Calculated properties

Compound, Space group, Case, Functional, Calculated band gap [eV], experiment
phenacite-type germanium nitride(0001) surface, -, 6.2 Å thick, HSE06@PBE, 2.4, -
ZrGa3(100) surface, #139, 5.8 Å thick, vdW-DF-cx, 0.0, -
ordered Mg0.5Zn0.5O, #141, -, PBE0@PBE, 4.5, Mg0.5Zn0.5O (alloy): band gap = 4.5 eV (film)
ordered AlP0.5Sb0.5(11-20) surface, #156, 10.2 Å thick, HSE06@PBE, 1.5, -
ordered Pb3Sn0.5Ge0.5I8, -, two-dimensional (2D) nanosheet, r2SCAN+D3(BJ), 2.4, -
AgTlSe, Pnma, "(010) surface, 9.4 Å film", HSE06@PBE, 1.9, -
rock-salt lithium chloride, #225, -, PBE, 6.6, band gap = 9.4 eV
CuSn4(110) surface, #68, 5.6 Å thick, r2SCAN+SOC, 0.0, -
Na3BiO4, I-42m, -, HSE06@PBE, 3.2, "Na3BiO4 (monoclinic, P2/c): band gap = 2.61 eV (powder)"
wurtzite BeSe, P63mc, "(11-20) surface, 11.0 Å film", rSCAN, 3.6, "bulk BeSe (adamantine, F-43m): band gap = 4.3 eV (300 K)"
ordered CdSe0.2Te0.8, #8, -, r2SCAN, 0.8, "CdSe0.2Te0.8 (alloy, F-43m): band gap = 1.43 eV (photoluminescence)"
ordered PbSi0.5Ge0.5O4, #6, -, HSE06, 1.6, -